Simulation summary

compound; space group; case; functional; remark; atomic volume [Å³/atom]; observed
Hf1 Pd1; P21/m; -; DFT (PBEsol); doubtful: it relaxed to a cell whose proportions differ from the given one's by over 8%; 18.1; -
Ga2 Na2 S1 Te3; P3m1; -; rVV10; -; 32.1; -
Ge1 N2 O1 Ti1; Cc; -; OFR2; -; 15.3; -
Al1 Mo1; P63/mmc; -; MACE-MPA-0 (machine-learned potential); -; 15.5; -
Hf1 Nb5 Pd2; Immm; -; HSE12; -; 17.4; -
chalcopyrite ZnSnAs2; I-42d; -2.4% uniaxial strain along [001]; PET-OMat-S+D3(BJ) (machine-learned potential); -; 25.1; unstrained ZnSnAs2 (I-42d): volume = 25.04 Å³/atom (diffraction)
Nb6NiPt; Pm-3; -; PET-OMat-S (machine-learned potential); -; 17.1; -
Al3 As2 Cu1 Se2; P-4m2; -; DFT (PBEsol); -; 22.1; -
Cu1 Rh1 Sc1 Zr1; F-43m; -; DFT (PBEsol); -; 16.8; -
Cs1 H2 I1; Pmmn; -; DFT-LDA; -; 27.4; -
Sc1 Te1; P4/nmm; -; DFT (PBEsol); -; 24.2; Sc1 Te1 (P63/mmc): volume = 24.71 Å³/atom (293 K, diffraction)
Ag1 Ba2 Cu1 Mg2; Imma; -; DFT (r2SCAN); -; 31.1; -
GaAl2Sb3; I-4m2; at 0.5 GPa; DFT (PBEsol); -; 28.8; -
Mg1 Sc2 Ti1; P4/mmm; -; DFT (PBEsol); -; 21.3; -
O12 Pb2 Y5; C2/m; -; DFT (r2SCAN); -; 14.2; -
Nb1 Ni2; P6/mmm; -; DFT (r2SCAN); -; 12.8; -
W2Co3Al; Cmmm; -1.2% biaxial strain in the (001) plane; r²SCAN+SOC; -; 12.2; -
Al3 Pd2 Y1; P6/mmm; -; MACE-MPA-0 (machine-learned potential); -; 17.8; -
Ra2LaSbO6; R-3; -; PET-MAD-S 1.6 (machine-learned potential); -; 16.8; -
CaLa2AlO; P4/mmm; -; HSE12s; -; 24.6; -
rock-salt TiC; -; +1.5% uniaxial strain along [001]; MEAM (force field); -; 10.9; unstrained TiC (Fm-3m): volume = 10.13 Å³/atom (diffraction)
Cu2 Ir2 Pd1; R-3m; -; hybrid DFT (HSE06); -; 13.5; -
Ru4 Si3 Zr1; P4/mmm; -; hybrid DFT (HSE06); -; 13.3; -
In4AlAs3Sb2; R3m; -1.5% biaxial strain in the (0001) plane; MACE-MPA-0 (machine-learned potential); -; 30.3; -